Q: What does r2SCAN meta-GGA give for CuZnCr4S8 (space group F-43m)?
A: The volume is 17.4 Å³/atom.

Task: estimate the r2SCAN+rVV10 result for AgMg2GaSe4 (space group No. 121).
Answer: volume 25.2 Å³/atom

Q: What does r2SCAN meta-GGA give for Ho(OH)3 (space group P63/m)?
A: The volume is 8.4 Å³/atom.
As measured, Ho(OH)3 (P63/m) has a volume of 8.63 Å³/atom (diffraction).

Q: What does r2SCAN meta-GGA give for ordered ZnTe0.5S0.5 (space group No. 8)?
A: The volume is 23.8 Å³/atom.

Task: estimate the r2SCAN meta-GGA result for chalcocyanite (copper sulphate).
Answer: volume 11.4 Å³/atom
When CuSO4 (Pnma) is measured, the volume is 11.30 Å³/atom (diffraction).

Q: What does r2SCAN+rVV10 give for AuAlSe2 (space group No. 84)?
A: The volume is 27.5 Å³/atom.

Q: What does r2SCAN meta-GGA give for SrB2C2 (space group No. 140)?
A: The volume is 11.8 Å³/atom.

Task: estimate the r2SCAN meta-GGA result for K2Na4Be2O5 (space group No. 136).
Answer: volume 13.4 Å³/atom

Q: What does r2SCAN+rVV10 give for Y4GeTe4 (space group No. 12)?
A: The volume is 31.1 Å³/atom.

Q: What does r2SCAN meta-GGA give for pyrochlore praseodymium zirconate?
A: The volume is 14.2 Å³/atom.

Task: estimate the r2SCAN meta-GGA result for Ba(SCN)2 (space group C2/c).
Answer: volume 21.9 Å³/atom
In the lab, Ba(SCN)2 (C2/c) shows a volume of 21.29 Å³/atom (diffraction).

Q: What does r2SCAN meta-GGA give for Rb2Cu2TiS4 (space group No. 132)?
A: The volume is 23.1 Å³/atom.
Measurements on it find a volume of 22.95 Å³/atom (153 K, diffraction).

Task: estimate the r2SCAN meta-GGA result for AgGaCr4S8 (space group F-43m).
Answer: volume 18.4 Å³/atom

Task: estimate the r2SCAN meta-GGA result for NaVSe2 (space group No. 166).
Answer: volume 20.9 Å³/atom

Q: What does r2SCAN meta-GGA give for Ag2Ru2O7 (space group No. 12)?
A: The volume is 15.4 Å³/atom.

Task: estimate the r2SCAN meta-GGA result for AgP2O6 (space group No. 63).
Answer: volume 12.6 Å³/atom

Q: What does r2SCAN meta-GGA give for Na3GaF6 (sodium hexafluorogallate) (space group No. 14)?
A: The volume is 12.0 Å³/atom.

Task: estimate the r2SCAN+U result for Mg2FeRuO6 (space group No. 146).
Answer: volume 10.2 Å³/atom

Task: estimate the r2SCAN+rVV10 result for BaGdCl5 (space group No. 15).
Answer: volume 25.6 Å³/atom

Task: estimate the r2SCAN+U result for Cu3NiF6 (space group No. 2).
Answer: volume 13.6 Å³/atom

Task: estimate the r2SCAN+rVV10 result for PrOI (praseodymium oxide iodide) (space group No. 129).
Answer: volume 25.9 Å³/atom
As measured, it has a volume of 25.49 Å³/atom (diffraction).

Q: What does r2SCAN+rVV10 give for AlCr3VTe8 (space group No. 160)?
A: The volume is 26.9 Å³/atom.

Q: What does r2SCAN meta-GGA give for CuMg2F6 (space group No. 136)?
A: The volume is 10.9 Å³/atom.

Task: estimate the r2SCAN meta-GGA result for SrInF5 (space group No. 15).
Answer: volume 17.8 Å³/atom